First-principles data

| Crystal | Symmetry | System | Functional | Remark | Result | experiment |
|---|---|---|---|---|---|---|
| ordered BiScSe0.5Te2.5 | - | 2D form | DFT-HSE06 | - | theoretical lowest direct bandgap 1.851 eV | - |
| IPSb4 | P4mm, #99 | - | optB88-vdW | - | DOS within ~0.2 eV of E_F 0.498 states/eV per atom | - |
| BaReH9 | P63/mmc | on the lattice of SrReH9 | DFT (LDA) | - | theoretical electronic band gap 3.19 eV | - |
| B20 rhodium germanide | P213, #198 | - | DFT-PBEsol | - | density 10.25 g/cm^3; mean nearest-neighbour (NN) spacing 2.460 Å; lattice parameter a 4.845 Å; ⟨d⟩ from the Rh site to its 4 NNs 2.484 Å | a = 4.862 Å (FeSi type (B20)); RhGe (Pnma): density 9.7 g/cm³ (experimental, not X-ray) |
| AlC2Cr4Pb | P-6m2, #187 | - | DFT-PBEsol | - | V/N 12.1 Å³/atom | - |
| CuAu-ordered GaP0.5As0.5 | - | -0.5% biaxial strain in the (001) plane | DFT-PBE | - | theoretical electronic band gap 0.83 eV | unstrained GaP0.5As0.5 (alloy, F-43m): band gap 2.0 eV (300 K) |
| B2Mo5Si | I4/mcm, #140 | - | DFT (LDA) | - | DOS within ~0.4 eV of E_F 0.636 states/eV per atom | - |
| Al8Te4Se3S | P3m1 | -3.6% biaxial strain in the (0001) plane, other dimensions held | PBE+D3(BJ) | - | m_h* (harmonic average over directions) 0.315 m₀; E_strained − E_unstrained 25.54 meV/atom; mean in-plane stress σ_∥ (positive = tensile) -4.402 GPa | - |
| ordered Hf0.6Ti0.4N | R-3m, #166 | - | optB88-vdW | - | DOS within ~0.2 eV of E_F 0.406 states/eV per atom | - |
| Fe2Co3Pt3 | P-4m2 | - | PET-OMat-S (machine-learned potential) | without LO-TO splitting | highest optical phonon frequency at Γ 246 cm⁻¹ | - |
| CaAl2Si2-type As2BaMg2 | - | - | SCAN | - | E_f -1.10 eV/atom | - |
| ordered KTa0.5Nb0.5O3 | Amm2, #38 | -1.5% biaxial strain in the (001) plane | PET-MAD-S 1.6 (machine-learned potential) | - | V/N 12.8 Å³/atom | - |